First-principles data

Ca2MgNi3H9 [P-3m1] was studied in DFT-LDA (remark: doubtful: it includes the strain energy of another functional's geometry), where its energy of mixing from CaNiH3 and MgNiH3 in the R-3m structure equals -0.680 meV/atom. a (001)-oriented Nb2 Ta1 surface [Fmmm] (7.0 Å film) was studied in LDA (VWN) (remark: doubtful: it includes the strain energy of another functional's geometry), where its surface energy equals 2.39 J/m². Substitutional fluorine on the oxygen site (F_O) in t-HfO2 (under +0.5% of biaxial strain in the (001) plane, 6.25% F) was studied in DFT (PBEsol), where its calculated widest gap near the Fermi level equals 4.395 eV and its calculated gap between filled and empty levels equals 0.000 eV. Experiment gives undoped HfO2 (phase not stated) a band gap of 5.8 eV (approximate). Within DFT (PBE), a (010)-oriented film of Nb1 Ta1 (about 14 Å thick ({110} on the underlying cubic axes), with Hf for the outermost Nb) is found to have a density of states within about 0.2 eV of the Fermi level of 1.413 states/eV per atom. Within LDA (VWN), substitutional bromine on the sulfur site (Br_S) (site 3 of 3) in S3 Te1 W2 [P3m1] (1 in 12) is found to have a calculated widest gap near the Fermi level of 0.261 eV and a calculated gap between filled and empty levels of 0.000 eV. Within r2SCAN meta-GGA, Mo [Im-3m] is found to have a volume of 15.6 Å³ per atom. Measurements on it find a volume of 15.58 Å³/atom (diffraction). The (110) surface of HgTe [F-43m] (9.2 Å film) was studied in DFT (PBEsol), where its electron affinity equals 4.28 eV. Measurements on HgTe (F-43m) find an electron affinity of 5.5 eV. B4 Fe3 Ni5 [Pm] was studied in SevenNet-l3i5 (machine-learned potential), where its bulk modulus equals 214 GPa. Substitutional aluminum on the zinc site (Al_Zn) (site 1 of 3) in Ag3 Sn2 Zn3 [Pm] (under -0.5% of biaxial strain in the (010) plane (on the ordered crystal's own axes), 8.33% Al) was studied in DFT (PBEsol), where its lattice constant a equals 5.566 Å, its lattice constant b equals 4.345 Å, its lattice constant c equals 6.093 Å, its mean distance from the doped site to its 10 nearest neighbours equals 2.853 Å and its change in volume per atom equals 0.682 %. Within DFT (PBEsol), monoclinic TiO is found to have a density of states within about 0.2 eV of the Fermi level of 0.391 states/eV per atom. a (100)-oriented Mo3 Nb2 surface [C2/m] (13.0 Å film) was studied in DFT (PBEsol), where its density of states within about 0.2 eV of the Fermi level equals 0.724 states/eV per atom. Within HSE06@PBE, a (11-20)-oriented Ge1 Si1 surface [R-3m] (7.9 Å film, hydrogen-capped) is found to have an ionization energy of 4.93 eV. Within DFT (PBEsol), Co1 Pt1 Ru2 Si8 [P2/m] is found to have a density of states within about 0.4 eV of the Fermi level of 0.403 states/eV per atom. a (10-10)-oriented Hf1 N3 Ti2 surface [P-3m1] (8.0 Å film) was studied in DFT (PBE), where its work function equals 4.08 eV. TiGe3O8 [P3m1] was studied in DFT-LDA (remark: doubtful: the cell and its end members may not have kept one structure), where its energy of mixing from TiO2 and GeO2 in the P63/mmc structure equals -21.87 meV/atom. a (110)-oriented Cd1 O2 Zn1 surface [P4/mmm] (9.1 Å film) was studied in PW91, where its density of states within about 0.2 eV of the Fermi level equals 0.040 states/eV per atom. Within DFT (PBEsol), substitutional copper on the germanium site (Cu_Ge) in Ge1 Se1 Sn1 Te1 [Pmm2] (under -0.75% of biaxial strain in the (001) plane (on the ordered crystal's own axes), 12.5% Cu) is found to have a lattice constant a of 4.122 Å, a lattice constant b of 5.866 Å, a lattice constant c of 4.480 Å, a mean distance from the doped site to its 4 nearest neighbours of 2.636 Å and a change in volume per atom of -0.231 %. Within rev-vdW-DF2, substitutional iodine on the tellurium site (I_Te) (next to 1 Hf and 2 Ta) in Hf1 Ta1 Te4 [P2/m] (6.25% I) (remark: doubtful: the cells may differ in a second way, such as a distortion that only some of them made, so their differences needn't come from the stated change) is found to have a density of states within about 0.4 eV of the Fermi level of 0.528 states/eV per atom. Cl8 Pd1 Pt1 Rb4 [I4/mmm] was studied in DFT (PBE) (remark: doubtful: it includes the strain energy of another functional's geometry), where its energy of mixing from Rb2PtCl4 and Rb2PdCl4 in the P4/mmm structure equals -0.363 meV/atom. Within DFT (PBEsol), a (100)-oriented Nb1 Si4 Ti1 surface [Pmma] (5.4 Å film) is found to have a work function of 4.59 eV. Ga1 In3 Se4 [P21/m] was studied in PBE+D3(BJ), where its electron effective mass equals 0.08 electron masses. Within DFT-LDA, a neutral gallium vacancy defect (v_Ga) (site 2 of 2) in beta-Ga2Se3 (30-atom cell) is found to have a net spin moment of the cell of 0.965 μB and a largest spin moment on one atom of 0.320 μB. Within PET-OMat-S (machine-learned potential), neutral antisite indium on the selenium sublattice (In_Se) (site 1 of 3) in Ga1 In3 S1 Se3 [P3m1] (32-atom cell, from the pure elements) (remark: doubtful: it includes the strain energy of another functional's geometry) is found to have a formation energy of 2.52 eV. Within DFT (PBE), Al1 Ga1 Mn2 [Pmmm] is found to have a volume of 13.3 Å³ per atom.